Simulation summary

[PBEsol] TaNb₂Mo₅ (space group I4/mmm), (001) biaxial strain, ε = -1.5%: volume = 16 Å³ per atom
[SevenNet-0 (machine-learned potential)] NbRhPtPd (space group I-4m2): volume = 16 Å³ per atom
[CHGNet 0.3.0+D3(BJ) (machine-learned potential)] ZnTe (space group P6₃mc), under 1 GPa pressure: volume = 28 Å³ per atom; vs experiment: ZnTe (F-43m) at ambient pressure: volume 28.22 Å³/atom (diffraction)
[r²SCAN] Pb3GeS4 (space group Amm2): volume = 25 Å³ per atom
[optB88-vdW] NiAs-type IrSn (space group P6₃/mmc): volume = 20 Å³ per atom; vs experiment: volume 19.05 Å³/atom (diffraction)
[r²SCAN] Sn₂GeS₃ (space group Cm) (remark: doubtful: it relaxed to a cell whose proportions differ from the given one's by over 8%): volume = 24 Å³ per atom
[HISS+SOC] Ir₂ZnAl (space group P4/mmm): volume = 13 Å³ per atom
[PET-MAD-S 1.6 (machine-learned potential)] In₂AlNSb₂ (space group P3m1): volume = 26 Å³ per atom
[PBEsol] Zr₄PtCu (space group I422): volume = 19 Å³ per atom
[optB88-vdW] Sr₂ZnN₂ (space group C2/m): volume = 19 Å³ per atom; vs experiment: Sr2ZnN2 (I4/mmm): volume 19.24 Å³/atom (diffraction)
[HSE06] Cs₂NaInCl₆ (space group Fm-3m): volume = 30 Å³ per atom
[r²SCAN] Ge₂Si (space group I4/mcm): volume = 18 Å³ per atom
[r²SCAN+rVV10] cobaltite (CoAsS): volume = 14 Å³ per atom; vs experiment: volume 14.51 Å³/atom (diffraction)
[MACE-MPA-0 (machine-learned potential)] MgPbSn4Se3S3 (space group P2/m): volume = 26 Å³ per atom
[r²SCAN+SOC] HfTiSi (space group P-62m): volume = 17 Å³ per atom
[MACE-MPA-0 (machine-learned potential)] Y₄AsP₂Te (space group Cmmm): volume = 25 Å³ per atom
[r²SCAN] Li2GeF6 (space group P-31m): volume = 10 Å³ per atom; vs experiment: Li2GeF6 (P321): volume 10.48 Å³/atom (diffraction)
[r²SCAN] NaIn₃ (space group I4/mmm): volume = 25 Å³ per atom
[rigid-ion Morse (force field)] Sr₃Al₂O₆ (space group I4/mmm), (001) biaxial strain, ε = +1.6%: volume = 13 Å³ per atom
[PBEsol] Cs₃Au₂I (space group P4/mmm): volume = 39 Å³ per atom
[AM05] SrAl₂O₄ (space group C2): volume = 14 Å³ per atom; vs experiment: SrAl2O4 (P21): volume 13.71 Å³/atom (diffraction)
[PBEsol] CaF₂ (space group Fm-3m), uniaxially strained by -1% along [110]: volume = 13 Å³ per atom; vs experiment: unstrained CaF2 (Fm-3m): volume 13.58 Å³/atom (diffraction)
[N12] CaScCu₂Ga₂ (space group P-3m1): volume = 18 Å³ per atom
[HSE06] Cu4Si (space group I4/m), +2.25% uniaxial strain along [001]: volume = 12 Å³ per atom